Calculated properties

| Formula | Space group | Case | Method | Remark | Volume [Å³/atom] | experiment |
|---|---|---|---|---|---|---|
| SnGe2Si3N8 | Pm | +2% uniaxial strain along [010] | GGA-PBE | - | 12 | - |
| Bi<sub>2</sub>SbSe<sub>3</sub> | P3m1, trigonal | - | LDA | - | 28 | - |
| Ni<sub>4</sub>PdCoFe<sub>2</sub> | Pmmm, orthorhombic | - | EAM (force field) | - | 12 | - |
| InB<sub>3</sub>N<sub>2</sub>As<sub>2</sub> | R3m, rhombohedral | at a pressure of 4 GPa | PET-OMat-S (machine-learned potential) | - | 12 | - |
| InCu<sub>2</sub>ScO<sub>4</sub> | P2/m, monoclinic | ε<sub>biax</sub> = -1% in the (001) plane | SevenNet-0 (machine-learned potential) | - | 13 | - |
| GaIn<sub>5</sub>N<sub>6</sub> | P3m1, trigonal | - | GGA-PBE | - | 15 | - |
| delta′-niobium nitride | P6<sub>3</sub>/mmc, hexagonal | ε<sub>biax</sub> = +0.5% in the (0001) plane | GGA-PBE | - | 11 | unstrained NbN (P63/mmc): volume = 10.55 Å³/atom (diffraction) |
| InScY<sub>2</sub>N<sub>4</sub> | Cm, monoclinic | ε<sub>biax</sub> = +2% in the (001) plane | PET-OMAD-S (machine-learned potential) | - | 13 | - |
| Al<sub>2</sub>NP | R3m, rhombohedral | ε<sub>biax</sub> = -1.5% in the (0001) plane | GGA-PBE | - | 15 | - |
| Pd2InAs | Pmn21 | - | GGA-PBEsol | - | 17 | - |
| MgCo<sub>2</sub>O<sub>4</sub> (magnesium cobaltite) | Pmmn, orthorhombic | ε<sub>biax</sub> = -1.2% in the (100) plane | r2SCAN+rVV10 | - | 9 | - |
| SnSi2CGe2 | P3m1 | - | LDA | - | 19 | - |
| Mn<sub>2</sub>Na<sub>2</sub>AsSb | P4mm, tetragonal | - | GGA-PBEsol | not the ground state | 19 | - |
| TaSi<sub>2</sub> (tantalum disilicide) | Fddd, orthorhombic | - | PET-OMat-S (machine-learned potential) | - | 15 | TaSi2 (P6422): volume = 14.47 Å³/atom (diffraction) |
| ZnBaSe<sub>2</sub> | P3m1, trigonal | at a pressure of 1 GPa | PET-MAD-S 1.6 (machine-learned potential) | - | 32 | - |
| BiSbTe<sub>3</sub> | R3m, rhombohedral | at a pressure of 2 GPa | rev-vdW-DF2 | - | 32 | - |
| CaTiO<sub>3</sub> (calcium titanate) | P4mm, tetragonal | - | LDA | doubtful: it relaxed to a cell whose proportions differ from the given one's by over 8% | 11 | CaTiO3 (Pnma): volume = 11.17 Å³/atom (diffraction) |
| PdLuGe | P6<sub>3</sub>mc, hexagonal | - | r²SCAN | - | 19 | - |
| LiAg2Ga | Fm-3m | - | rSCAN | - | 16 | - |
| fcc iron | Fm-3m, cubic | - | GGA-PBE | not the ground state | 11 | volume = 11.89 Å³/atom (diffraction) |
| PbSiGe<sub>2</sub> | P3m1, trigonal | - | LDA | - | 26 | - |
| SbBN2 | P3m1 | - | GGA-PBEsol | - | 11 | - |
| Cs<sub>2</sub>HgCl<sub>4</sub> (cesium tetrachloromercurate) | P2<sub>1</sub>, monoclinic | ε<sub>biax</sub> = +0.8% in the (010) plane | PBEsol+D3(BJ) | doubtful: it relaxed to a cell whose proportions differ from the given one's by over 8% | 32 | unstrained Cs2HgCl4 (Pnma): volume = 35.14 Å³/atom (diffraction) |
| AlBaSiH | P3m1, trigonal | ε<sub>biax</sub> = -0.8% in the (0001) plane | GGA-PBEsol | - | 20 | - |